beta-InSe (space group P63/mmc), -2% uniaxial strain along [0001]; HSE06+D3; theoretical band-gap energy 1.12 eV [experimental value: unstrained InSe (P63/mmc): band gap = 1.28 eV]
Fe$_2$Al$_3$ (space group P$\bar{3}$m1); TASK (remark: not the ground state); density of states within about 0.2 eV of the Fermi energy 0.319 states/eV per atom; spin polarization around the Fermi energy -40.38 %; largest local magnetic moment (spin contribution) 2.435 Bohr magnetons
Ti$_2$CoVSi$_2$ (space group R3m); SevenNet-0 (machine-learned potential); single-crystal elastic constant C44 47.00 GPa; VRH Poisson's ratio 0.364; aggregate compressional wave velocity V$_P$ 6.459 km s⁻¹; v$_t$ (polycrystal) 2.991 km s⁻¹; Debye temperature derived from elastic moduli 414.2 K
TiZrTaSe6 (space group P3m1); r2SCAN+rVV10; density 6.322 g/cm³; mean nearest-neighbour distance 2.612 angstrom; a 3.609 angstrom; unit-cell parameter c 18.48 angstrom; mean Zr-site bond distance (CN = 6) 2.657 angstrom
C16H11IO (space group P1); EV93 (remark: doubtful); CBM effective mass 5.73 m₀
CaLaAlSn (space group Amm2); r2SCAN; v$_t$ (polycrystal) 2.590 km s⁻¹; Debye temperature derived from elastic moduli 274.4 K
CrRu$_2$MoN$_4$ (space group P3m1); r2SCAN; a 2.766 angstrom; unit-cell parameter c 11.54 angstrom; density 8.821 g/cm³; mean nearest-neighbour distance 2.047 angstrom
Zr$_2$Pd$_2$InP (space group I$\bar{4}$2d); r2SCAN; mean atomic volume 19.9 Å3/atom